Calculated properties

In the lab, unstrained NdS (cubic, Fm-3m) shows a density of 6.36 g/cm³. At the DFT-PBE level, NdS (No. 225) (ε_biax = -2% in the (001) plane) shows a ρ of 6.286 g cm⁻³, an avg. NN distance rNN of 2.834 Å, a shortest S nearest-neighbour distance of 2.834 Å, a largest S–ligand distance in the first coordination shell of 2.900 Å and an out-of-plane strain ε⊥ for the (001) orientation of 0.289 %.

At the DFT-PBEsol level, HgMgSe10 (No. 12) shows a ρ of 5.766 g cm⁻³, an avg. NN distance rNN of 2.509 Å, a lattice parameter along the a axis of 9.791 Å, a cell parameter along the b axis of 7.319 Å, a lattice constant c of 8.456 Å and an angle β between the conventional lattice vectors a and c of 105.3 deg.

According to DFT-PBEsol, CrTaTe4 (No. 65) has a ρ of 7.709 g cm⁻³, an avg. NN distance rNN of 2.654 Å, a lattice parameter along the a axis of 9.101 Å, a cell parameter along the b axis of 9.273 Å, a lattice constant c of 3.794 Å and an average distance from the Te site to its 3 nearest neighbors of 2.686 Å.

According to rVV10, Cd3O8Sn5 (No. 8) has a ρ of 5.976 g cm⁻³, an avg. NN distance rNN of 2.152 Å, a lattice parameter along the a axis of 23.51 Å, a cell parameter along the b axis of 4.007 Å, a lattice constant c of 6.269 Å and an angle β between the conventional lattice vectors a and c of 94.82 deg.

At the DFT-PBEsol level, Cd3SeTe2 (No. 139) shows a ρ of 7.245 g cm⁻³, an avg. NN distance rNN of 2.869 Å, a lattice parameter along the a axis of 4.166 Å, a lattice constant c of 17.74 Å and an average distance from the Cd site to its 6 nearest neighbors of 2.951 Å.

When HfO2 (phase not stated) is measured, the density is 10.108 g/cm³ (X-ray diffraction). According to DFT-r2SCAN, rutile HfO2 (No. 136) has a ρ of 9.274 g cm⁻³, an avg. NN distance rNN of 2.087 Å, a lattice parameter along the a axis of 4.838 Å, a lattice constant c of 3.220 Å and an average distance from the Hf site to its 6 nearest neighbors of 2.090 Å.

As measured, Cl6K2Re (Fm-3m) has a density of 3.34 g/cm³ (298 K) and a = 9.88 Å (K2PtCl6 type (J1_1)). According to DFT-PBE, antifluorite Cl6K2Re (remark: not the ground state) has a ρ of 3.106 g cm⁻³, an avg. NN distance rNN of 2.638 Å, a lattice parameter along the a axis of 10.07 Å and a mean distance between the Cl site and its first-shell neighbors of 2.374 Å.

Experimentally, PbSe (Fm-3m) has a density of 8.27 g/cm³ (theoretical (fully dense) density) and a = 6.14 Å (cubic). According to rev-vdW-DF2, rock-salt PbSe (No. 225) has a ρ of 8.091 g cm⁻³, an avg. NN distance rNN of 3.085 Å, a lattice parameter along the a axis of 6.170 Å and a shortest interatomic distance involving Pb of 3.085 Å.

At the DFT-PBE level, Ti2Nb3C2N3 (Amm2) shows a ρ of 6.744 g cm⁻³, an avg. NN distance rNN of 2.214 Å, a lattice parameter along the a axis of 2.811 Å, a cell parameter along the b axis of 2.983 Å, a lattice constant c of 25.87 Å and an average distance from the Ti site to its 6 nearest neighbors of 2.215 Å.

According to DFT-PBEsol, C4HfZr3 (No. 221) has a ρ of 8.237 g cm⁻³, an avg. NN distance rNN of 2.327 Å, a lattice parameter along the a axis of 4.654 Å and an average distance from the Hf site to its 6 nearest neighbors of 2.327 Å.

According to DFT-PBEsol, CoIrRuTa (No. 47) has a ρ of 16.29 g cm⁻³, an avg. NN distance rNN of 2.664 Å, a lattice parameter along the a axis of 3.762 Å, a cell parameter along the b axis of 3.775 Å, a lattice constant c of 3.828 Å and an average distance from the Ta site to its 12 nearest neighbors of 2.679 Å.

According to DFT-PBE, TbTe (No. 187) has a ρ of 7.589 g cm⁻³, an avg. NN distance rNN of 3.176 Å, a lattice parameter along the a axis of 4.201 Å, a lattice constant c of 4.102 Å and an average distance from the Tb site to its 6 nearest neighbors of 3.176 Å.

According to DFT-PBEsol, AlVRe2 (F-43m) (-1.5% uniaxial strain along [001]) has a ρ of 13.37 g cm⁻³, an avg. NN distance rNN of 2.629 Å, a shortest Al nearest-neighbour distance of 2.629 Å, a largest Al–ligand distance in the first coordination shell of 2.629 Å and an average transverse strain of 0.657 %.

In the lab, MgSiO3 (R-3) shows a density of 3.82 g/cm³ (ilmenite, single crystal) and a = 4.736, c = 13.55 Å (akimotoite (ilmenite type), 298 K). According to DFT-PBE, akimotoite (MgSiO3) (R-3) has a ρ of 3.679 g cm⁻³, an avg. NN distance rNN of 1.830 Å, a lattice parameter along the a axis of 4.783 Å, a lattice constant c of 13.72 Å and an average distance from the Si site to its 3 nearest neighbors of 1.785 Å.

At the DFT-PBE level, Co2RhW (No. 123) shows a ρ of 13.33 g cm⁻³, an avg. NN distance rNN of 2.601 Å, a lattice parameter along the a axis of 3.726 Å, a lattice constant c of 3.632 Å and an average distance from the W site to its 12 nearest neighbors of 2.612 Å.

Experimentally, GaN (P63mc) has a density of 6.1 g/cm³ (298 K) and a = 3.189, c = 5.186 Å (hexagonal). According to DFT-PBEsol, GaN has a ρ of 6.113 g cm⁻³, an avg. NN distance rNN of 1.946 Å, a lattice parameter along the a axis of 3.183 Å, a lattice constant c of 5.185 Å and an average distance from the Ga site to its 4 nearest neighbors of 1.947 Å.

When CdGa2O4 (Fd-3m) is measured, the density is 6.62 g/cm³ (spinel, X-ray density) and a = 8.601 Å (diffraction). According to DFT-PBE, spinel CdGa2O4 (No. 227) has a ρ of 6.256 g cm⁻³, an avg. NN distance rNN of 2.061 Å, a lattice parameter along the a axis of 8.754 Å and an average distance from the Ga site to its 6 nearest neighbors of 2.043 Å.

At the DFT-PBEsol level, Hg6S3Se2Te (No. 8) shows a ρ of 7.823 g cm⁻³, an avg. NN distance rNN of 2.589 Å, a lattice parameter along the a axis of 15.87 Å, a cell parameter along the b axis of 4.296 Å, a lattice constant c of 10.24 Å and an angle β between the conventional lattice vectors a and c of 105.4 deg.

According to DFT-PBE, AsO4Sc (No. 82) has a ρ of 2.200 g cm⁻³, a lattice parameter along the a axis of 5.770 Å, a lattice constant c of 8.336 Å and an average distance from the Sc site to its 4 nearest neighbors of 1.967 Å.

Experimentally, unstrained NTi (cubic, Fm-3m) has a density of 5.44 g/cm³ (theoretical (X-ray) density). At the DFT-PBE level, NTi (uniaxial [001] strain of +2%) shows a ρ of 5.294 g cm⁻³, an avg. NN distance rNN of 2.116 Å, a shortest N nearest-neighbour distance of 2.116 Å, a largest N–ligand distance in the first coordination shell of 2.166 Å and an average transverse strain of -0.344 %.

At the PBE+D3(BJ) level, GeO6Pb2Zr (No. 107) (Amm2 configuration, 100% heteroatomic pairs) shows a ρ of 8.746 g cm⁻³, an avg. NN distance rNN of 2.078 Å, a lattice parameter along the a axis of 5.654 Å and a lattice constant c of 8.009 Å.

At the DFT-PBEsol level, Nb6AlSiC4 (P-6m2) shows a ρ of 7.058 g cm⁻³, an avg. NN distance rNN of 2.281 Å, a lattice parameter along the a axis of 3.105 Å, a lattice constant c of 18.62 Å and a mean distance between the Nb site and its first-shell neighbors of 2.197 Å.

At the DFT-PBE level, AlAs2In3P2 (No. 160) shows a ρ of 4.580 g cm⁻³, an avg. NN distance rNN of 2.546 Å, a lattice parameter along the a axis of 4.212 Å, a lattice constant c of 41.29 Å and an average distance from the In site to its 4 nearest neighbors of 2.599 Å.

According to PBE+D3(BJ), Cl4I4SbV (No. 47) has a ρ of 4.517 g cm⁻³, an avg. NN distance rNN of 2.559 Å, a lattice parameter along the a axis of 3.960 Å, a cell parameter along the b axis of 8.109 Å, a lattice constant c of 9.412 Å and an average distance from the V site to its 2 nearest neighbors of 2.232 Å.

According to DFT-PBE, RuAl2B6 (R-3m) has a ρ of 4.713 g cm⁻³, an avg. NN distance rNN of 1.953 Å, a lattice parameter along the a axis of 5.211 Å, a lattice constant c of 9.882 Å and an average distance from the Ru site to its 12 nearest neighbors of 2.393 Å.

At the rev-vdW-DF2 level, PbWS3Se (P3m1) shows a ρ of 7.199 g cm⁻³, an avg. NN distance rNN of 2.595 Å, a lattice parameter along the a axis of 3.499 Å, a lattice constant c of 12.32 Å and an average distance from the Pb site to its 6 nearest neighbors of 2.759 Å.

According to DFT-PBEsol, GeSi (No. 119) has a ρ of 5.032 g cm⁻³, an avg. NN distance rNN of 2.558 Å, a lattice parameter along the a axis of 4.930 Å, a lattice constant c of 2.735 Å and an average distance from the Si site to its 6 nearest neighbors of 2.617 Å.

At the DFT-PBEsol level, Cu2HfSc (No. 6) shows a ρ of 8.792 g cm⁻³.

According to DFT-PBEsol, C4Hf2NbTa (No. 65) has a ρ of 12.22 g cm⁻³ and an avg. NN distance rNN of 2.251 Å.

Measurements on Ag2CdSe4Sn (orthorhombic, Cmc21) find a density of 5.821 g/cm³ (calculated from X-ray lattice parameters). According to DFT-PBEsol, stannite Ag2CdSe4Sn has a ρ of 5.811 g cm⁻³, an avg. NN distance rNN of 2.591 Å, a lattice parameter along the a axis of 5.986 Å, a lattice constant c of 12.16 Å and an average distance from the Ag site to its 4 nearest neighbors of 2.594 Å.

At the DFT-PBE level, LiAlTi2O6 (P4/mmm) shows a ρ of 3.369 g cm⁻³, an avg. NN distance rNN of 2.039 Å, a lattice parameter along the a axis of 3.844 Å, a lattice constant c of 7.527 Å and an average distance from the Li site to its 20 nearest neighbors of 3.051 Å.

When H2Nb (Fm-3m) is measured, a = 4.56 Å (fluorite). At the DFT-PBE level, δ-H2Nb shows a ρ of 6.694 g cm⁻³, an avg. NN distance rNN of 1.970 Å, a lattice parameter along the a axis of 4.550 Å and an average distance from the Nb site to its 8 nearest neighbors of 1.970 Å.